First-principles data

Calculations on Hf2NZn [Cmcm] with r2SCAN meta-GGA yield a volume of 14.9 Å³ per atom.

Calculations on HgSe3Zn2 [Cc] with HSE06 hybrid DFT yield a calculated band gap of 1.39 eV.

Calculations on ordered InSb0.5As0.5 [I-42d] with r2SCAN+rVV10 yield a formation energy of -0.27 eV per atom.

Calculations on β-NaVO3 [Pnma] with r2SCAN meta-GGA yield a formation energy of -2.49 eV per atom. Experiment gives NaVO3 (monoclinic, C2/c) a formation enthalpy of -1147 kJ/mol (298 K).

With r2SCAN, with independent particles, we obtain for Au3Pb [Pm-3m] a film's extinction coefficient k at 193 nm of 1.73 and a film's refractive index n at 193 nm of 1.13.

Calculations on CaTl3 [Pm-3m] with r2SCAN+rVV10 yield a volume of 27.3 Å³ per atom. Experimentally, CaTl3 (Pm-3m) has a volume of 27.54 Å³/atom (diffraction).

Calculations on C14 Be2Re(11-20) surface with r2SCAN meta-GGA yield a work function of 5.08 eV.

With r2SCAN meta-GGA, we obtain for ZrTi3Ge2 [I4mm] a magnetic moment of 0.00 μB per atom.